Computed values

[GGA-PBEsol] Z phase (NbCrN): theoretical band gap = 0.00 eV
[r²SCAN] RuSi (space group Immm): lowest zone-center optical phonon frequency (negative if imaginary) = 184.2 cm-1
[SevenNet-l3i5 (machine-learned potential)] Ta2NiAl3 (space group P63/mmc) (remark: without LO-TO splitting): top zone-centre optical mode = 611 cm-1
[r2SCANh] LaAgTe₂ (space group P-42₁m): volume per atom = 33.7 Å³/atom
[BEEF-vdW] Cs₂ZnCl₄ (space group I4/mmm) (remark: doubtful): reciprocal of the direction-averaged inverse hole effective mass = 2.006 m0
[revTPSS] SrCaPt₃Zn (space group R3m): density of electronic states g(E) within roughly 0.2 eV on either side of the Fermi level = 0.292 states/eV per atom
[r²SCAN] Ge5S2Se2Te (space group R3m): formation energy = -0.13 eV per atom
[HSE] Ta2CO (space group P3m1): formation energy = -0.85 eV per atom
[DFT-LDA] CSe₂ (space group Cmce), at 6 GPa: lowest zone-center optical phonon frequency (negative if imaginary) = 65.21 cm-1
[PET-MAD-S 1.6 (machine-learned potential)] CaSrBiAsO₆ (space group R3): B0 = 135 GPa
[DFT-LDA] wolframite-type GaTaO₄: theoretical band gap = 3.43 eV; vs observed: band gap = 4.61 eV (powder, diffuse reflectance)
[DFT-LDA] ZrNi₂Cu₃ (space group P6/mmm): formation energy = -0.21 eV per atom